Simulation summary

* InAlSi2S6 (No. 8), +1.2% uniaxial strain along [100]: MACE-MPA-0+D3(BJ) (machine-learned potential) wavenumber of the lowest-lying optical phonon at the Brillouin zone centre (negative if imaginary) 48.64 cm⁻¹
* Al5AsSb4 (I-4), at 1.5 GPa: DFT (PBEsol) (remark: without LO-TO splitting) highest Γ-point phonon frequency 339 cm⁻¹
* Mo3W5 (Pmm2): DFT (PBEsol) Debye temperature from elastic wave velocities 379.0 K
* Ba2ZrMnO6 (Fm-3m): DFT (PBEsol) (remark: not the ground state) Hill-averaged shear modulus G_H 107.8 GPa, polycrystalline Young's modulus (Hill) 268.1 GPa, elastic tensor component C11 324.2 GPa, elastic tensor component C12 98.94 GPa, elastic tensor component C44 104.8 GPa, maximum local spin moment 2.479 Bohr magnetons
* In3BP4 (Pmm2): DFT (PBEsol) reciprocal of the direction-averaged inverse hole effective mass 0.141 m_0, Hill-averaged shear modulus G_H 39.29 GPa, polycrystalline Young's modulus (Hill) 100.8 GPa, Voigt-Reuss-Hill Poisson ratio ν_VRH 0.283, longitudinal sound velocity v_l (polycrystalline) 5.265 km/s
* TlSnCl3 (R-3): DFT (LDA) (remark: without LO-TO splitting) highest Γ-point phonon frequency 240 cm⁻¹
* ZrTi2Ru3 (P4/mmm): PET-MAD-S 1.6 (machine-learned potential) incompressibility 145 GPa
* Ga3CuSc2 (No. 156), on the lattice of Sc2AuGa3: DFT (r2SCAN) intrinsic resistivity at 300 K 25.2 uOhm cm
* Y2Ge2O7 (No. 12), -1% biaxial strain in the (001) plane: CHGNet 0.3.0+D3(BJ) (machine-learned potential) strain energy 1.123 meV/atom, mean biaxial stress (tension positive) -1.241 GPa
* Ta2CrMn3 (R-3m): RPA@PBEsol (remark: doubtful: it includes the strain energy of another functional's geometry) formation enthalpy -0.19 eV per atom
* InAgSb (No. 69): MACE-MPA-0 (machine-learned potential) (remark: without LO-TO splitting) highest Γ-point phonon frequency 136 cm⁻¹
* VCo3S4 (P-43m): DFT (r2SCAN) cell volume per atom 16.6 Å³/atom
* NbGaO4 (No. 216), +1.5% uniaxial strain along [110]: LAK strain energy 0.966 meV/atom, σ (uniaxial, tension positive) 0.750 GPa
* PtGe (No. 198): DFT (PBEsol) wavenumber of the lowest-lying optical phonon at the Brillouin zone centre (negative if imaginary) 39.57 cm⁻¹
* Mg5Se2Te3 (No. 119), -1.6% uniaxial strain along [001]: DFT (r2SCAN) cell volume per atom 30.5 Å³/atom
* LuAl2LaO6 (No. 156): HSE06+BSE n at 589 nm including e–h interaction 2.032
* TaIrRhIn (I-4m2): MACE-MPA-0 (machine-learned potential) Hill-averaged shear modulus G_H 93.90 GPa, polycrystalline Young's modulus (Hill) 249.3 GPa, elastic tensor component C11 329.8 GPa, elastic tensor component C12 183.9 GPa, elastic tensor component C13 194.2 GPa, elastic tensor component C33 370.6 GPa
* SnRhAgS4 (No. 74): r²SCAN+rVV10+SOC (remark: doubtful: it includes the strain energy of another functional's geometry) formation enthalpy -0.62 eV per atom
* Mg3SSe2 (No. 71): GW (G₀W₀@r²SCAN) calculated minimum direct band gap 3.474 eV
* Pt3SSe2Te3 (No. 156), +1% uniaxial strain along [1-100]: MS1 DOS within ~0.2 eV of E_F 0.301 states/eV per atom
* Mg4GeS5 (No. 79): DFT (PBEsol) cell volume per atom 17.9 Å³/atom
* Ti2TaCN2 (No. 8): DFT (PBEsol) formation enthalpy -1.09 eV per atom
* Ca2MgSe3 (Immm): MACE-MPA-0 (machine-learned potential) (remark: without LO-TO splitting) highest Γ-point phonon frequency 198 cm⁻¹
* In3Rh2 (No. 164), at 8 GPa: vdW-DF-cx cell volume per atom 18.0 Å³/atom
* CuAuZr (No. 187): DFT (PBEsol) intrinsic resistivity at 300 K 22.6 uOhm cm
* AgCuCdSiSe4 (I-4): r²SCAN+D3(BJ)-ATM m_e* 0.11 m_0
* TaLaO4 (No. 12): DFT (r2SCAN) density ρ 6.360 g/cm3, average nearest-neighbor distance ⟨d_NN⟩ 1.998 angstrom, unit-cell edge length a 14.03 angstrom, lattice constant b 4.000 angstrom, lattice parameter c 7.424 angstrom, angle between the a and c axes of the conventional cell 105.7 °
* BeC2 (No. 136): B1WC calculated minimum direct band gap 3.018 eV
* Mg2B (P-3m1): OFR2 cell volume per atom 15.6 Å³/atom
* trigonal NbLiO3, at 6 GPa: DFT (r2SCAN) cell volume per atom 10.1 Å³/atom; vs measured: NbLiO3 (R3c) at ambient pressure: volume 10.62 Å³/atom (diffraction)
* Ca3LaFe4C4 (I4mm): r²SCAN+SOC DOS within ~0.4 eV of E_F 0.706 states/eV per atom
* AuSH (No. 2): PET-OMat-S (machine-learned potential) (remark: doubtful: it includes the strain energy of another functional's geometry) formation enthalpy -0.07 eV per atom